Calculated properties

Within r2SCAN, GeN3Cl (P21/m, no. 11) (remark: doubtful: it relaxed to a cell whose proportions differ from the given one's by over 8%) is found to have a calculated lowest direct bandgap of 3.585 eV.

Within LDA, LiHg2GaTe4 (I-42m, no. 121) (remark: doubtful: it includes the strain energy of another functional's geometry) is found to have a formation enthalpy of -0.3 eV/atom.

SrMn2As2 (P-3m1) was studied in HISS (remark: not the ground state; doubtful: it relaxed to a cell whose proportions differ from the given one's by over 8%), where its calculated bandgap energy equals 0.6 eV.

Sc3FeO (Pm-3m, no. 221) (ε_biax = -1.5% in the (111) plane) was studied in SOGGA11, where its atomic volume equals 17 Å³/atom.

Zn3InAlSe5S (R3, no. 146) was studied in CAM-B3LYP, where its calculated bandgap energy equals 5.0 eV.

Au2AgZn (P4/mmm, no. 123) was studied in r2SCAN+rVV10, where its atomic volume equals 16 Å³/atom.

Within PBEsol, Si5C3 (R3m, no. 160) (ε_[0001] = +1%, uniaxial) (remark: without LO-TO splitting) is found to have a maximum zone-center phonon frequency (no LO-TO splitting) of 856 cm⁻¹.

Within EAM (force field), MoNi3 (P63/mmc, no. 194) is found to have an atomic volume of 12 Å³/atom. Experiment gives MoNi3 (Pmmn) a volume of 11.90 Å³/atom (diffraction).

Within PBEsol, Na3LiBr4 (Pm-3m, no. 221) is found to have a bulk modulus B of 23 GPa.

Within optB88-vdW, TaZn2Si (P4/mmm, no. 123) is found to have a formation enthalpy of 0.0 eV/atom.

Ba6In2ON (Fm-3m, no. 225) was studied in TM (remark: doubtful: the cell and its end members may not have kept one structure), where its ΔE_mix vs. Pm-3m Ba3InO and Pm-3m Ba3InN equals -20.16 meV atom⁻¹.

SnSeTe (P3m1, no. 156) was studied in v2-sregTM, where its density of states within about 0.2 eV of the Fermi energy equals 0.555 states/eV per atom and its average band velocity magnitude at E_F equals 6.359 10⁵ m/s.

CaCo2SiSb (Fmm2, no. 42) was studied in HSE06, where its atomic volume equals 17 Å³/atom.

Ag3Sc2Au2Zn (P-4m2, no. 115) was studied in PBEsol, where its minimum optical phonon frequency ω_min at the Γ point (imaginary modes negative) equals 67.28 cm⁻¹.

TaWRu4 (Cmmm) was studied in vdW-DF2, where its density of states within about 0.2 eV of the Fermi energy equals 1.091 states/eV per atom.

KTlS (P21/m, no. 11) was studied in PBEsol (remark: without LO-TO splitting), where its maximum zone-center phonon frequency (no LO-TO splitting) equals 207 cm⁻¹.

half-Heusler NbIrSn was studied in WC, where its atomic volume equals 20 Å³/atom.

LaCdAsO (P4/nmm, no. 129) (at the lattice parameters of LaZnAsO) was studied in r2SCAN, where its minimum optical phonon frequency ω_min at the Γ point (imaginary modes negative) equals 68.51 cm⁻¹.

Within rev-vdW-DF2, B2AsN (P-4m2, no. 115) (ε_biax = +0.5% in the (001) plane) is found to have an atomic volume of 10 Å³/atom.

Within WC, Na3TeF (Pm-3m, no. 221) (-2.4% equibiaxial strain in (001), other strain components zero) is found to have a strain-induced change in total energy of 5.987 meV atom⁻¹ and a mean biaxial stress (tension positive) of -2.107 GPa.

CsIrS2 (P-3m1, no. 164) was studied in DD-r2SCANH, where its calculated bandgap energy equals 2.3 eV.

Within HISS, quaternary Heusler MnCoNiSn (F-43m) is found to have an atomic volume of 14 Å³/atom.

pyrite-type MgTe2 (Pa-3, no. 205) was studied in PBEsol, where its calculated bandgap energy equals 1.0 eV.

Within PBEsol, Sc2InGaN4 (P2/m, no. 10) is found to have a calculated lowest direct bandgap of 1.829 eV.

InGaPSb (R3m) was studied in PET-MAD-S 1.6 (machine-learned potential), where its minimum optical phonon frequency ω_min at the Γ point (imaginary modes negative) equals 34.17 cm⁻¹.

Within WC, MgCd3Te4 (Pmm2) (+3.6% shear strain between [001] and [010]) is found to have a strain-induced change in total energy of 2.436 meV atom⁻¹ and a τ of 0.620 GPa.

Within r2SCAN, RbNaLi2Te2 (P4mm, no. 99) (remark: doubtful) is found to have a reciprocal of the direction-averaged inverse hole effective mass of 0.818 m₀.

Sc2InYN4 (P4mm) was studied in PBEsol on HSE06 bands + spin-orbit coupling, where its orientation-averaged electron mobility at 300 K equals 215.5 cm² V⁻¹ s⁻¹, its 300 K electron mobility parallel to the basal plane equals 323.0 cm² V⁻¹ s⁻¹, its μ_e,∥c (300 K) equals 0.325 cm² V⁻¹ s⁻¹, its directionally averaged hole mobility at 300 K equals 119.4 cm² V⁻¹ s⁻¹, its μ_h (⊥ c, 300 K) equals 173.3 cm² V⁻¹ s⁻¹ and its hole mobility μ_h along [001] at 300 K equals 11.57 cm² V⁻¹ s⁻¹.

Pb3CdSe4 (C2/m, no. 12) (ε_biax = -0.75% in the (010) plane) was studied in HSE06 (remark: doubtful: the k-points may have missed a band edge, or a crossing of bands), where its calculated bandgap energy equals 1.3 eV.

Within r2SCAN+D3(BJ), B2Al2PAs3 (Cm, no. 8) is found to have a formation enthalpy of -0.2 eV/atom.

Li2CuPS4 (I-4) was studied in PBEsol, where its reciprocal of the direction-averaged inverse hole effective mass equals 1.155 m₀, its modulus of rigidity (Hill average) equals 19.16 GPa, its VRH-averaged elastic modulus E equals 50.79 GPa, its elastic stiffness c11 equals 68.80 GPa, its elastic stiffness c12 equals 33.43 GPa and its elastic stiffness c13 equals 42.42 GPa.

WRu2Li (Fm-3m) (on the lattice of WRu2Zn) was studied in PBEsol, where its density of states within about 0.2 eV of the Fermi energy equals 0.766 states/eV per atom, its average band velocity magnitude at E_F equals 3.964 10⁵ m/s, its direction-averaged ω_p equals 4.949 eV and its orientationally averaged ρλ figure of merit equals 8.543 10⁻¹⁶ Ω m².